DFT results

Task: estimate the r2SCAN+U result for monoclinic VF₄ (vanadium tetrafluoride) (space group P2₁/c).
Answer: largest atomic moment 0.75 μB, magnetisation 0.00 T and lead of parallel spins over the best other order -8 meV per magnetic atom

Task: estimate the r²SCAN result for tetragonal lutetium titanium silicide LuTiSi (space group P4/nmm).
Answer: largest atomic moment 0.65 μB, magnetisation 0.10 T, size of the spin polarisation at Fermi level 33 % and lead of parallel spins over the best other order 4 meV per magnetic atom

Task: estimate the r2SCAN+U result for orthorhombic niobium vanadium oxide NbVO₄ (space group Cmmm).
Answer: largest atomic moment 1.52 μB, magnetisation 0.00 T and lead of parallel spins over the best other order -9 meV per magnetic atom

Task: estimate the r²SCAN result for EuMn2B6 (space group Immm).
Answer: largest atomic moment 6.61 μB, magnetisation 0.00 T, size of the spin polarisation at Fermi level 0.0 % and lead of parallel spins over the best other order -115 meV per magnetic atom

Q: What does r²SCAN give for RbMn3O6 (space group Cm)?
A: The largest atomic moment is 3.16 μB, the magnetisation is 0.00 T and the lead of parallel spins over the best other order is -42 meV per magnetic atom.

Q: What does r2SCAN+U give for NaMnO3 (space group R-3)?
A: The largest atomic moment is 2.35 μB, the magnetisation is 0.42 T, the size of the spin polarisation at Fermi level is 100 % and the lead of parallel spins over the best other order is 6 meV per magnetic atom.

Task: estimate the r²SCAN result for tetragonal barium titanium iron arsenide BaTiFeAs₂ (space group P4₂/mmc).
Answer: largest atomic moment 2.91 μB, magnetisation 0.21 T, size of the spin polarisation at Fermi level 99 % and lead of parallel spins over the best other order 58 meV per magnetic atom

Q: What does r²SCAN give for monoclinic O₇P₂V (space group P2₁)?
A: The largest atomic moment is 0.81 μB, the magnetisation is 0.09 T and the lead of parallel spins over the best other order is 1 meV per magnetic atom.

Q: What does r2SCAN+rVV10 give for orthorhombic calcium europium selenide CaEu₃Se₄ (space group Cmmm)?
A: The largest atomic moment is 6.85 μB, the magnetisation is 1.11 T, the size of the spin polarisation at Fermi level is 97 % and the lead of parallel spins over the best other order is 12 meV per magnetic atom.

Task: estimate the GGA-PBE result for monoclinic chromium tantalum oxide Cr₂Ta₄O₁₃ (space group C2/m).
Answer: largest atomic moment 2.26 μB, magnetisation 0.00 T and lead of parallel spins over the best other order -3 meV per magnetic atom

Task: estimate the r2SCAN+rVV10 result for hexagonal sodium molybdenum bromide Na₃Mo₂Br₉ (space group P6̄2m).
Answer: largest atomic moment 1.85 μB and magnetisation 0.00 T

In experiments on SrCoO3 (Pm-3m), the ordered moment is 2.5 μB (cubic perovskite, single crystal, for Co, high-pressure synthesis) and the net moment is 0.5 μB/atom (on a bulk sample).
Task: estimate the GGA-PBE result for cubic strontium cobaltite.
Answer: largest atomic moment 1.80 μB, magnetisation 0.53 T, size of the spin polarisation at Fermi level 73 % and lead of parallel spins over the best other order 118 meV per magnetic atom